First-principles data

Within RPBE, MnZn in Pm-3m (remark: not the ground state) is found to have an atomic volume of 14.2 Å^3/atom. When it is measured, the volume is 14.47 Å³/atom (diffraction). Within PBEsol, C7Sn in Cm is found to have an atomic volume of 10.3 Å^3/atom. Within PW91, beta-tungsten disilicide (+0.8% isotropic strain within the (0001) plane) is found to have an atomic volume of 13.8 Å^3/atom. In the lab, unstrained WSi2 (I4/mmm) shows a volume of 13.48 Å³/atom (diffraction). Within LDA, Mo2SSe3 in P3m1 (+0.75% biaxial strain in the (0001) plane) is found to have an atomic volume of 18.9 Å^3/atom. Within PET-OMAD-S (machine-learned potential), Hf2Ti3N5 in R-3m (uniaxial strain ∥ [0001]: +2%) is found to have an atomic volume of 10.2 Å^3/atom. Co2Fe3 in C2/m was studied in MACE-MPA-0 (machine-learned potential), where its atomic volume equals 11.7 Å^3/atom. Within r2SCAN, Nb3Ru8Al in R3m is found to have an atomic volume of 15.3 Å^3/atom. Within RPBE, Li3Al2 in R-3m (+1% isotropic strain within the (0001) plane) is found to have an atomic volume of 16.9 Å^3/atom. Within PBE, Ni2Al5 in P63/mmc is found to have an atomic volume of 14.3 Å^3/atom. Within PET-MAD-S 1.6 (machine-learned potential), Mg3ZnO4 in R-3m is found to have an atomic volume of 9.4 Å^3/atom. AlSb (aluminum antimonide) was studied in PBE, where its atomic volume equals 30.1 Å^3/atom. When it is measured, the volume is 28.86 Å³/atom (diffraction). Within PET-OMat-S (machine-learned potential), Cu4In3Sn in Pmm2 (uniaxial strain ∥ [100]: -1%) is found to have an atomic volume of 18.2 Å^3/atom. alpha-tin was studied in PBEsol, where its atomic volume equals 34.9 Å^3/atom. Measurements on it find a volume of 34.19 Å³/atom (diffraction). Zn6B2C3O3 in Pmm2 (P = 3 GPa) was studied in PBE, where its atomic volume equals 11.5 Å^3/atom. MoH in P42/mmc was studied in PBE, where its atomic volume equals 9.6 Å^3/atom. GeSi2O6 in C222 (uniaxial strain ∥ [100]: +1.6%) was studied in MACE-MPA-0 (machine-learned potential), where its atomic volume equals 14.9 Å^3/atom. Within PBEsol, In2BSb3 in Imm2 is found to have an atomic volume of 28.0 Å^3/atom. WCoSi in Amm2 was studied in PET-OMAD-S (machine-learned potential), where its atomic volume equals 12.0 Å^3/atom. Ta2Se8I in I422 was studied in PBE, where its atomic volume equals 28.3 Å^3/atom. Within MACE-MPA-0 (machine-learned potential), CsTiTeSe in Pmm2 is found to have an atomic volume of 41.4 Å^3/atom. Ir3Co5 in Cmm2 was studied in PET-OMat-S (machine-learned potential), where its atomic volume equals 12.3 Å^3/atom. Within PBE, Zr6FeTe2 in P-62m (+1.5% isotropic strain within the (0001) plane) is found to have an atomic volume of 21.7 Å^3/atom. Within PBE, In2PAs in P3m1 is found to have an atomic volume of 27.9 Å^3/atom. Hg3SeTe2 in P3m1 (uniaxial strain ∥ [0001]: -3.6%) was studied in optB88-vdW, where its atomic volume equals 34.1 Å^3/atom. Ge3Si in P63mc was studied in GFN1-xTB (tight binding), where its atomic volume equals 23.7 Å^3/atom. HfZr2MoC2N2 in Cm (+2.25% isotropic strain within the (001) plane) was studied in MACE-MPA-0 (machine-learned potential), where its atomic volume equals 12.5 Å^3/atom. TaMoCo6 in P4/mmm was studied in PBEsol, where its atomic volume equals 11.4 Å^3/atom. Within PBE, cubic perovskite barium titanate (+2.4% isotropic strain within the (110) plane) is found to have an atomic volume of 13.4 Å^3/atom. When unstrained BaTiO3 (Pm-3m) is measured, the volume is 13.61 Å³/atom (diffraction). Within LDA, MgSnGe2O4 in I4mm is found to have an atomic volume of 14.6 Å^3/atom. Within PBEsol, PbCl2-type barium iodide is found to have an atomic volume of 40.5 Å^3/atom. In experiments on it, the volume is 42.18 Å³/atom (diffraction). Within LDA, SnSeTe in P3m1 is found to have an atomic volume of 26.2 Å^3/atom. NbTi2VSi4 in Pmm2 was studied in PBEsol, where its atomic volume equals 14.2 Å^3/atom.